DFT results

YSc3O6 (Ia-3)
functional: PBE0
V/N: 13 Å³/atom

Y5Ge3C (P6_3/mcm, No. 193)
functional: DFT (r2SCAN)
V/N: 23 Å³/atom

Eu2Si (Pnma)
functional: DFT (r2SCAN)
V/N: 29 Å³/atom
observed: volume 30.87 Å³/atom (diffraction)

Sr5In2Bi6 (Pbam)
functional: r²SCAN+rVV10
V/N: 35 Å³/atom